Computed values

We ran PBEsol on hcp Ag in No. 194 and found that its atomic volume is 16.7 Å^3/atom. In experiments on it, the volume is 17.81 Å³/atom (diffraction). When monoclinic KO3Cl is calculated with PBEsol, the minimum optical phonon frequency ω_min at the Γ point (imaginary modes negative) is 52.61 1/cm, the average ε_∞ is 2.314 and the long-wavelength index of refraction (isotropic average) is 1.521. Experimentally, it has a refractive index of 1.409 (monoclinic, at 589 nm, lower of two listed indices). We ran PW91 on InAlN2 in P3m1 and found that its atomic volume is 13.2 Å^3/atom. When BaIn2 in No. 129 is calculated with PBE+D3 (remark: doubtful), the VRH shear modulus G is 16.19 GPa, the Hill Young's modulus E_H is 40.91 GPa, the elastic stiffness constant C11 is 54.71 GPa, the elastic stiffness constant C12 is 14.14 GPa, the elastic stiffness constant C13 is 17.13 GPa and the elastic stiffness constant C33 is 53.19 GPa. When PbGe7 in Pmm2 is calculated with LDA, the atomic volume is 23.6 Å^3/atom. We ran PBE on ordered Mo0.5W0.5CrN in No. 99 and found that its D_calc is 10.60 g/cc, its mean nearest-neighbour distance is 2.051 Å, its cell length a is 2.971 Å, its cell parameter along the c axis is 7.312 Å and its mean bond length between the Mo site and its 5 nearest neighbours is 2.158 Å. We ran MACE-MPA-0 (machine-learned potential) on InAlO3 in No. 146 and found that its VRH shear modulus G is 75.17 GPa, its Hill Young's modulus E_H is 191.2 GPa, its elastic stiffness constant C11 is 309.0 GPa, its elastic stiffness constant C12 is 115.2 GPa, its elastic stiffness constant C13 is 60.33 GPa and its elastic stiffness constant C33 is 208.2 GPa. We ran PBE+U on GdCoGeSi2 in Cmmm and found that its atomic volume is 17.3 Å^3/atom. When wurtzite AlN in P63mc (+1.5% biaxial strain in the (0001) plane, other dimensions held) is calculated with PBE, the static k value is 9.1. In the lab, unstrained AlN (P63mc) shows a static permittivity of 9. When a freestanding sheet of GeSe is calculated with PW91, the computed E_g (direct) is 0.849 eV. We ran MACE-MPA-0 (machine-learned potential) on TaNb2WC2 in No. 156 and found that its atomic volume is 13.6 Å^3/atom. We ran LDA on AlCu in No. 221 (at 8 GPa) and found that its average DOS within approximately ±0.2 eV of the Fermi level is 0.307 states/eV per atom. When Sc2Ti2O7 in No. 12 (+1.5% biaxial strain in the (010) plane) is calculated with PBEsol, the computed E_g (direct) is 3.809 eV. We ran MACE-MPA-0+D3(BJ) (machine-learned potential) on Sn5O6 in No. 14 (+2% uniaxial strain along [001]) and found that its total energy per atom referenced to zero strain is 1.366 meV/atom and its axial stress under uniaxial loading (tensile positive) is 1.274 GPa. We ran HSEsol on NbMoO5 in No. 38 (at 4 GPa) and found that its highest spin moment of any atom is 0.371 Bohr magnetons. We ran PBEsol on SmOs3Pb2 in No. 191 (at 3 GPa) and found that its net magnetization is 0.82 Bohr magnetons per atom. When Fe2CoPt5Ni2 in No. 99 (+0.5% biaxial strain in the (100) plane) is calculated with EAM (force field), the atomic volume is 12.8 Å^3/atom. We ran PBE on hexagonal K3Sb and found that its atomic volume is 43.8 Å^3/atom. When it is measured, the volume is 42.02 Å³/atom (diffraction). We ran PBEsol on WMoO6 in Fm-3m and found that its atomic volume is 13.7 Å^3/atom. When TaSi2C2Sn in Imm2 is calculated with PBEsol, the average DOS within approximately ±0.2 eV of the Fermi level is 0.396 states/eV per atom. We ran PBEsol on alpha-quartz SiO2 in P3221 (-1.5% biaxial strain in the (0001) plane) and found that its total energy per atom referenced to zero strain is 1.960 meV/atom and its mean biaxial stress (tension positive) is -1.242 GPa. We ran PBE+D3(BJ) on TiMo3Se4Te4 in P3m1 and found that its atomic volume is 22.0 Å^3/atom. When Pt2NiCu3 in No. 8 is calculated with EAM (force field), the minimum optical phonon frequency ω_min at the Γ point (imaginary modes negative) is 53.33 1/cm. When BaScVO4 in No. 63 is calculated with PBE+U, the cell length a is 5.453 Å, the b is 12.54 Å and the cell parameter along the c axis is 5.679 Å.